First-principles data

According to PBEsol, D0a TaNi3 has a ΔHf of -0.38 eV atom⁻¹.

At the PBE level, In5GaAs4N2 [P1, triclinic] shows a ΔHf of -0.08 eV atom⁻¹.

At the PET-OMat-S (machine-learned potential) level, Zn7Hg2S3Te6 [Cm, monoclinic] shows a ΔHf of -0.43 eV atom⁻¹.

As measured, AgInTe2 (I-42d) has a formation enthalpy of -115 kJ/mol (at 298 K, by electromotive force measurements). At the LDA level, AgInTe2 [I-42d] shows a ΔHf of -0.21 eV atom⁻¹.

According to PET-OMAD-S (machine-learned potential), Al3GaP2As2 [Pm, monoclinic] has a ΔHf of -0.46 eV atom⁻¹.

At the PBE level, ScInN2 [R-3m, rhombohedral] shows a ΔHf of -0.77 eV atom⁻¹.

According to PBE, Mg3Zn2O5 [C2/m] (remark: doubtful: it includes the strain energy of another functional's geometry) has a ΔHf of -2.18 eV atom⁻¹.

According to PBEsol, bismuth selenochloride [Pnma, orthorhombic] has a ΔHf of -0.67 eV atom⁻¹.